Simulation summary

According to GGA-PBEsol, Lu2Ni2GeSi (P-6m2) has an ab-plane ρ × λ of 15.99 10⁻¹⁶ Ω m², a ρλ product along [001] of 6.575 10⁻¹⁶ Ω m², a νH of 0.272, a longitudinal wave speed cL in a polycrystal of 4.611 km/s, a speed of sound (shear waves, polycrystal) of 2.581 km/s and a Debye temperature derived from elastic moduli of 337.4 K.
At the rSCAN level, ordered Ga0.25Al0.75N (P-4m2) shows a computed smallest direct gap of 3.959 eV. In the lab, Ga0.25Al0.75N (alloy, wurtzite, P63mc) shows a band gap of 5.25 eV (film, 300 K, deep-UV photoluminescence).
At the r²SCAN level, GaAl3NAs3 (R3m) shows a ΔHf of -0.4 eV per atom.
According to r2SCAN+D4, Ca2CdTeO6 (R3) has a total (electronic + ionic) dielectric constant of 12.